Calculated properties

Crystal	Space group	Theory	Result	measured
intermetallic MgCuAl$_2$	#63	r²SCAN	V/N 16.2 Å^3/atom	volume = 16.55 Å³/atom (diffraction)
barium scandium sulfide BaSc$_{31}$S$_{32}$	#123	r²SCAN	ρ$_{calc}$ 3.67 g/cc; decomposition energy ΔE$_d$ (compound minus competing phases) 50 meV/atom; energy of cohesion 5.54 eV per atom; DOS at the Fermi level 0.52 per eV per atom	-